compound  space group  system  theory  volume [Å^3/atom]  observed
V5Si  Cmmm  -  PET-MAD-S 1.6 (machine-learned potential)  13.2  -
Mn6SSe4Te  P3m1  -  PBEsol  24.9  -
AgZn2Au  P4/mmm  -  PBEsol  15.3  AgZn2Au (Fm-3m): volume 15.60 Å³/atom (diffraction)
ScRhGeAl4  P4/mmm  -  MS0  16.9  -
Sn3Np  Pm-3m  +4.5% biaxial strain parallel to (001)  r2SCAN  26.9  unstrained Sn3Np (Pm-3m): volume 24.77 Å³/atom (diffraction)
Ni3ZnO4  Pm-3n  -  PBEsol  9.2  -
HgPt5Pd2  I4/mmm  -  MACE-MPA-0 (machine-learned potential)  16.1  -
AuAs3O8  C2/m  -  MACE-MPA-0 (machine-learned potential)  15.1  -
FeMo4  I4/m  -  r2SCAN  15.0  -
ScWO4  I41/a  -  r2SCAN  11.0  -
MnCo  P3m1  +1.2% biaxial strain parallel to (10-10)  CHGNet 0.3.0 (machine-learned potential)  10.7  -
Cd3PbTe4  R3m  -  PBEsol  36.9  -